crystal, symmetry, method, volume [Å³/atom], experimental value
OsMn, "Pmma, no. 51", r2SCAN, 13.4, -
ilmenite-type TiCoO3, -, r2SCAN, 10.2, volume = 10.31 Å³/atom (diffraction)
GaCoFe4, "P3m1, no. 156", r2SCAN, 12.0, -
In2AgTe3I, "Cm, no. 8", r2SCAN+rVV10, 36.1, -
SnAlFe4, "F-43m, no. 216", r2SCAN, 14.2, -
GdBaSb, "I4/mmm, no. 139", r2SCAN, 36.7, -
BCl3, "P63/m, no. 176", rev-vdW-DF2, 25.4, volume = 26.21 Å³/atom (diffraction)
InMn2Ti3, "P3m1, no. 156", r2SCAN, 16.6, -
Bi8Se3, "R-3m, no. 166", r2SCAN+rVV10, 32.3, -
Zn6Mo, "Fm-3m, no. 225", r2SCAN, 15.8, -
wurtzite-derived Zn2PN3, -, r2SCAN+rVV10, 10.4, -
MgSr2BaSi2O8, "P-3m1, no. 164", r2SCAN, 13.1, -
CuBa2F6, "Cmce, no. 64", r2SCAN+U, 15.1, volume = 15.09 Å³/atom (diffraction)
Mg5Se4S, R-3m, r2SCAN, 19.9, -
ZnSe2, "P-421m, no. 113", r2SCAN, 25.7, -
V3CSb, "Cmcm, no. 63", r2SCAN, 13.7, -
CoNiPt2, P4/mmm, r2SCAN, 13.2, -
ZnCo2Si, "P4/mmm, no. 123", r2SCAN, 10.9, -
Ti2MnZnO6, "R-3, no. 148", r2SCAN+U, 10.6, -
BaB2Se6, "Cmce, no. 64", r2SCAN, 25.7, volume = 24.85 Å³/atom (diffraction)
Zr3Ge2, "P4/mbm, no. 127", r2SCAN, 19.5, -
thortveitite-type Sc2Ge2O7, "C2/m, no. 12", r2SCAN, 12.5, -
K2Sn2Se5, C2/c, r2SCAN+rVV10, 29.6, -
Na4O6, "R3c, no. 161", r2SCAN, 11.8, -